Simulation summary

crystal	symmetry	method	remark	average volume per atom [Å³ per atom]	experiment
Cd$_{8}$TeSe$_{4}$S$_{3}$	Cm, no. 8	PBEsol	-	27.6	-
La$_{3}$RhZn$_{3}$SnGe	P$\bar{6}$, no. 174	PET-MAD-S 1.6 (machine-learned potential)	-	22.9	-
AgGaO$_{2}$	I$\bar{4}$2d, no. 122	PBEsol	-	13.4	AgGaO2 (Pna21): volume 13.59 Å³/atom (293 K, diffraction)
Mg$_{2}$Zn$_{3}$SSe$_{4}$	Imm2, no. 44	PBEsol	-	23.1	-
Y$_{2}$Al$_{3}$	Cmcm, no. 63	PBEsol	-	21.7	-
Pt$_{3}$PdCoNiSi$_{6}$	Pm, no. 6	PET-OMat-S (machine-learned potential)	-	13.7	-
Ge	P43212	PBEsol	-	20.5	volume 20.45 Å³/atom (diffraction)
W$_{2}$C$_{3}$	Imm2, no. 44	r2SCAN	-	11.5	-
Y$_{3}$Pd$_{3}$ZnCd$_{2}$	Amm2, no. 38	PET-MAD-S 1.6 (machine-learned potential)	-	20.9	-
LaBiO2IBr	Imm2	HSE06+D3	-	24.5	-
IrCo2Al4	R-3m	r2SCAN+rVV10	-	13.3	-
Mg$_{2}$Ga$_{2}$S$_{5}$	P$\bar{3}$m1, no. 164	HSE06+D3	-	20.0	-
Sr2Pt2InSn3	P1	PET-MAD-S 1.6 (machine-learned potential)	-	25.1	-
Pd$_{2}$AgCuIn	R3m, no. 160	PET-OMAD-S (machine-learned potential)	-	15.7	-
TeP2O6F2	P-3	r2SCAN+D3(BJ)	-	14.0	-
Cs$_{2}$MgCdAs$_{2}$	P$\bar{4}$m2, no. 115	mBEEF	-	32.4	-
V$_{2}$GeO$_{6}$	C2/m, no. 12	MACE-MPA-0 (machine-learned potential)	-	10.8	-
Ir$_{5}$Cu$_{2}$	Immm, no. 71	r2SCAN	-	13.5	-
ScBi$_{3}$O$_{6}$	P2$_{1}$/c, no. 14	LDA	-	14.2	-
Mg$_{2}$SiSe$_{4}$	Fd$\bar{3}$m, no. 227	PET-MAD-S 1.6 (machine-learned potential)	-	22.1	-
YScGe$_{4}$	P2/c, no. 13	PBEsol	-	20.2	-
PtAu$_{5}$	Cmmm, no. 65	r2SCAN	-	17.1	-
TiV$_{5}$Mn$_{4}$	P4/mmm, no. 123	PET-OMat-S (machine-learned potential)	-	12.5	-
Mg$_{2}$Ni$_{3}$In	P6$_{3}$/mmc, no. 194	MACE-MPA-0 (machine-learned potential)	-	15.3	-
CsRb2Ag3Bi2	R-3m	PET-MAD-S 1.6 (machine-learned potential)	-	36.3	-
Mn$_{2}$Ni$_{3}$Cu	P4/mmm, no. 123	r2SCAN	-	11.8	-
Co3Si	I4/mcm	r2SCAN	doubtful	10.5	-
Y$_{2}$Ag$_{2}$Sn	P4/mbm, no. 127	PBEsol	-	22.9	-
BaCaCdAsBi	Cmc21	PBEsol	-	30.6	-
Rh$_{3}$Sn	Fmmm, no. 69	PBEsol	doubtful: it relaxed to a cell whose proportions differ from the given one's by over 8%	14.9	-
As$_{7}$P	P1, no. 1	vdW-DF2	-	27.4	-
ScZr5Zn4	P4/mmm	PET-MAD-S 1.6 (machine-learned potential)	doubtful: it relaxed to a cell whose proportions differ from the given one's by over 8%	19.5	-